Task: estimate the r2SCAN meta-GGA result for In<sub>5</sub>AlNP<sub>5</sub> (space group Cm, no. 8).
Answer: a-axis length 20.91 Å, lattice parameter b 4.011 Å, c-axis length 6.961 Å, crystal density 4.644 g/cm³, average nearest-neighbor distance ⟨d<sub>NN</sub>⟩ 2.362 Å and β (conventional cell) 109.4 degrees

In experiments on unstrained MgGeO3 (Pbca), the optical gap is 5.68 eV (polycrystal, 295 K, diffuse reflectance).
Task: estimate the MVS result for CaIrO3-type MgGeO<sub>3</sub> (-1% equibiaxial strain in (100)).
Answer: theoretical smallest valence-to-conduction band gap at the same k-point 4.275 eV

Task: estimate the r2SCAN meta-GGA result for Ti2YS (space group R3m) (on the lattice of Ti2InS).
Answer: DOS near E<sub>F</sub> (about ±0.2 eV) 0.891 states/eV per atom and Fermi-surface average of v<sub>F</sub> 2.354 10⁵ m/s

Q: What does r2SCAN meta-GGA give for BaTa<sub>2</sub>O<sub>6</sub> (space group C2/m, no. 12)?
A: The average high-frequency dielectric constant is 3.658 and the mean long-wavelength refractive index is 1.913.

Task: estimate the SevenNet-0 (machine-learned potential) result for Y<sub>2</sub>RuTe (space group R-3m, no. 166).
Answer: bulk modulus B 56 GPa

Task: estimate the HSEsol result for Sc4HfZrCo6 (space group I4/mmm).
Answer: V/N 15.8 Å³/atom

Q: What does HSE12 give for Pd<sub>5</sub>Ag<sub>2</sub>Cu (space group I4/mmm, no. 139)?
A: The theoretical band-gap energy is 0.00 eV.

Experimentally, TiSi2 (orthorhombic, Fddd) has a formation enthalpy of -42.9 kcal/mol.
Task: estimate the MS0 result for C49 TiSi<sub>2</sub>.
Answer: E<sub>f</sub> -0.37 eV per atom

Q: What does r2SCAN meta-GGA give for BaCa3Al8 (space group P3m1)?
A: The theoretical band-gap energy is 0.00 eV.

Q: What does DFT (PBEsol) give for SrPtGe<sub>3</sub> (space group I4mm, no. 107) (uniaxial strain ∥ [001]: +3.6%) (remark: without LO-TO splitting)?
A: The maximum zone-center phonon frequency (no LO-TO splitting) is 218 1/cm.

Q: What does r2SCAN meta-GGA give for Ba3P2O2Se6 (space group P-3m1) (+0.75% biaxial strain in the (0001) plane)?
A: The lowest optical-branch frequency at the BZ center (negative for an imaginary mode) is -33.86 1/cm, the average high-frequency dielectric constant is 4.557 and the mean long-wavelength refractive index is 2.135.

Task: estimate the DFT-LDA result for MgScNO (space group P4/mmm) (at 5 GPa).
Answer: V/N 9.9 Å³/atom

Q: What does r2SCAN meta-GGA give for KC<sub>2</sub>S<sub>2</sub> (space group I4/mmm, no. 139)?
A: The lowest optical-branch frequency at the BZ center (negative for an imaginary mode) is 57.19 1/cm, the average high-frequency dielectric constant is 3.502, the mean long-wavelength refractive index is 1.871 and the birefringence (n<sub>e</sub> − n<sub>o</sub>) is -0.472.

Q: What does r2SCAN meta-GGA give for Mg2Zn3S2Te3 (space group R3m)?
A: The crystal density is 4.347 g/cm³, the average nearest-neighbor distance ⟨d<sub>NN</sub>⟩ is 2.525 Å, the a-axis length is 4.205 Å, the c-axis length is 51.76 Å and the average distance from the Mg site to its 4 nearest neighbors is 2.612 Å.

Q: What does DFT-LDA give for V<sub>3</sub>CuN (space group Pm-3m, no. 221)?
A: The lowest optical-branch frequency at the BZ center (negative for an imaginary mode) is 174.4 1/cm.

Task: estimate the HISS result for Zr<sub>3</sub>S<sub>2</sub>Se<sub>4</sub> (space group P-3m1, no. 164) (+2% (0001) biaxial strain, out-of-plane dimension fixed).
Answer: theoretical smallest valence-to-conduction band gap at the same k-point 1.978 eV

Q: What does PET-OMat-S (machine-learned potential) give for ZrTaRu2 (space group P4/mmm) (remark: without LO-TO splitting)?
A: The maximum zone-center phonon frequency (no LO-TO splitting) is 206 1/cm.

Q: What does HSE06+D3(BJ) give for ordered ZnBr<sub>0.5</sub>Cl<sub>1.5</sub> (space group Fmm2, no. 42)?
A: The G<sub>H</sub> is 9.99 GPa, the Young's modulus E in the Hill approximation is 25.58 GPa, the maximum zone-centre phonon frequency ω<sub>max</sub> of the modelled cell is 308.5 1/cm, the energy relative to the composition-weighted average of ZnCl<sub>2</sub> and ZnBr<sub>2</sub> in their P42/nmc forms is 3.058 meV atom⁻¹ and the Poisson's ratio (Hill) is 0.280.

Task: estimate the DFT (PBEsol) result for Pt<sub>2</sub>SnSiS<sub>2</sub> (space group P2<sub>1</sub>, no. 4) (remark: doubtful).
Answer: average high-frequency dielectric constant 17.38 and mean long-wavelength refractive index 4.168

Q: What does DFT (PBEsol) give for cubic Cs<sub>2</sub>AgBiCl<sub>6</sub> (-0.8% equibiaxial strain in (001))?
A: The energy difference ΔE with respect to the unstrained lattice is 0.661 meV atom⁻¹ and the direction-averaged in-plane stress σ<sub>ip</sub> (positive for tension) is -0.447 GPa.

Q: What does DFT-LDA give for CuSi2P3 (space group Imm2) (-3% biaxial strain in the (100) plane, other dimensions held)?
A: The theoretical band-gap energy is 0.00 eV.

Task: estimate the r2SCAN meta-GGA result for orthorhombic CsPbBr<sub>3</sub> (uniaxial strain ∥ [001]: -0.8%).
Answer: energy difference ΔE with respect to the unstrained lattice 0.138 meV atom⁻¹ and uniaxial stress (tension positive) -0.148 GPa

Experimentally, InGaO3 (β-Ga2O3 type, C2/m) has a band gap of 3.3 eV (approximate).
Q: What does RS-DDH give for InGaO3 (space group Cmc21)?
A: The theoretical band-gap energy is 4.05 eV.

Task: estimate the TASK result for ordered Ca<sub>0.25</sub>Sr<sub>0.75</sub>S (space group P4/mmm, no. 123).
Answer: theoretical smallest valence-to-conduction band gap at the same k-point 3.921 eV